DFT results

SevenNet-0 (machine-learned potential) gives trigonal FeNiTe₂ [P-3m1] a formation energy of -0.10 eV per atom. r2SCAN meta-GGA gives orthorhombic CdZrNi₂In [Cmmm] (-0.5% [001] uniaxial strain) a density of states within about 0.2 eV of the Fermi level of 0.547 states/eV per atom. WC gives cubic RuFeCoSi [F-43m] a net magnetic moment of 1.15 μB per atom. Experimentally, it has a saturation moment per atom of 1.2 μB (5 K, isothermal magnetisation). PBE+D3(BJ) gives cubic HgZn₂Sn [F-43m] (at 2 GPa) (remark: doubtful) a density of states within about 0.2 eV of the Fermi level of 0.365 states/eV per atom. PBE+D3(BJ) predicts that BaSrO2 [R-3m] has a density of states within about 0.2 eV of the Fermi level of 0.727 states/eV per atom and a mean Fermi velocity of 1.770 10⁵ m/s. GFN1-xTB (tight binding) gives monoclinic ordered Ge₀.₇₅Si₀.₂₅ [Cm] a volume of 23.7 Å³ per atom. MACE-MPA-0 (machine-learned potential) predicts that tetragonal Be₃ZnO₄ [I-42m] has a formation energy of -2.48 eV per atom. DFT-LDA gives cubic CoNiSi [F-43m] (same cell size and shape as PtNiSi) a density of states within about 0.2 eV of the Fermi level of 1.866 states/eV per atom, a mean Fermi velocity of 1.725 10⁵ m/s, a spin polarisation near the Fermi level of -68.47 % and a largest spin moment on one atom of 1.377 μB.